{"formula": "B2 AuMg", "sg": "Pm-3m", "xc": "HSE06", "average DOS within approximately ±0.2 eV of the Fermi level [states/eV per atom]": 0.247, "average v_F [10⁵ m/s]": 15.40}
{"formula": "CaAl₂Si₂O₈", "sg": "P3̄, no. 147", "xc": "PBEsol", "atomic volume [Å3/atom]": 13, "lab value": "CaAl2Si2O8 (P-1): volume = 12.85 Å³/atom (diffraction)"}
{"formula": "SrRu₃Ga₂", "sg": "P6/mmm, no. 191", "xc": "PET-OMat-S (machine-learned potential)", "atomic volume [Å3/atom]": 18}
{"formula": "BiN2F5", "sg": "Immm", "case": "+2.4% shear strain between [010] and [100]", "xc": "evGW0@r2SCAN", "calculated direct gap E_g,dir [eV]": 7.044}
{"formula": "MgVGe", "sg": "P4/nmm, no. 129", "xc": "PET-MAD-S 1.6 (machine-learned potential)", "lowest Γ-point phonon frequency excluding acoustic modes (imaginary reported as negative) [cm⁻¹]": 132.1}
{"formula": "ordered AgBS₁.₅Se₀.₅", "sg": "C2, no. 5", "xc": "PBEsol", "VRH shear modulus G [GPa]": 17.23, "VRH Young's modulus [GPa]": 48.76, "isotropic Poisson ratio (VRH)": 0.415, "longitudinal acoustic velocity (polycrystalline average) [km/s]": 4.762, "isotropic aggregate V_S [km/s]": 1.811, "θ_D from the mean sound velocity [K]": 241.2}
{"formula": "TaW₃", "sg": "Immm, no. 71", "case": "-2% equibiaxial strain in (001)", "xc": "PBEsol", "atomic volume [Å3/atom]": 16}
{"formula": "Fr₂GeCl₄", "sg": "I4/mmm, no. 139", "xc": "HSE06", "calculated direct gap E_g,dir [eV]": 2.281}
{"formula": "In₂Al₄P₃As₃", "sg": "P3m1, no. 156", "xc": "MACE-MPA-0 (machine-learned potential)", "E_form [eV atom⁻¹]": -0.4}
{"formula": "ScHfSnN", "sg": "P3̄m1, no. 164", "xc": "PBEsol", "E_form [eV atom⁻¹]": -1.3}
{"formula": "KCdSbCl₆", "sg": "P312, no. 149", "case": "ε_biax = -3% in the (0001) plane, all other strains zero", "xc": "HISS+SOC", "remark": "without LO-TO splitting", "highest phonon wavenumber at q = 0 (without LO–TO splitting) [cm⁻¹]": 266}
{"formula": "HfPtSi", "sg": "F4̄3m, no. 216", "case": "uniaxial [001] strain of -1%", "xc": "LDA", "atomic volume [Å3/atom]": 18, "lab value": "unstrained HfPtSi (Pnma): volume = 15.91 Å³/atom (diffraction)"}
{"formula": "ordered Bi₂Te₂Se₀.₅S₀.₅", "sg": "P2/m, no. 10", "xc": "rVV10", "atomic volume [Å3/atom]": 33}
{"formula": "MoAs₂", "sg": "C2/m, no. 12", "case": "+1.6% equibiaxial strain in (001)", "xc": "r2SCAN+SOC", "average DOS within approximately ±0.2 eV of the Fermi level [states/eV per atom]": 0.377}
{"formula": "Mg₂TiO₄", "sg": "C2/m, no. 12", "xc": "CAM-B3LYP", "calculated band gap [eV]": 7.5}
{"formula": "Mg4Se3O", "sg": "P-43m", "case": "on the lattice of Mg4Te3O", "xc": "HSE06", "lowest Γ-point phonon frequency excluding acoustic modes (imaginary reported as negative) [cm⁻¹]": 101.2}
{"formula": "NbW4Mo", "sg": "C2/m", "case": "-1.5% uniaxial strain along [010]", "xc": "PBEsol", "remark": "without LO-TO splitting", "highest phonon wavenumber at q = 0 (without LO–TO splitting) [cm⁻¹]": 271}
{"formula": "BaPtTe", "sg": "P6̄m2, no. 187", "xc": "PET-OMat-S (machine-learned potential)", "atomic volume [Å3/atom]": 30}
{"formula": "Hg₆ZnS₂Se₅", "sg": "R3m, no. 160", "xc": "Stillinger-Weber (force field)", "lowest Γ-point phonon frequency excluding acoustic modes (imaginary reported as negative) [cm⁻¹]": 19.60}
{"formula": "CdHg₂S₂Se", "sg": "C2, no. 5", "xc": "LDA", "calculated band gap [eV]": 0.9}
{"formula": "ScTaO₄", "sg": "C2/c, no. 15", "xc": "HSE06", "calculated band gap [eV]": 5.5}
{"formula": "Y₂S₂Te", "sg": "Immm, no. 71", "xc": "HSE06", "calculated direct gap E_g,dir [eV]": 2.930}
{"formula": "SrSnS₃", "sg": "Pnma, no. 62", "xc": "HISS", "calculated direct gap E_g,dir [eV]": 1.732}
{"formula": "ScPt₂Zn", "sg": "P4/mmm, no. 123", "xc": "PBEsol", "E_form [eV atom⁻¹]": -1.0}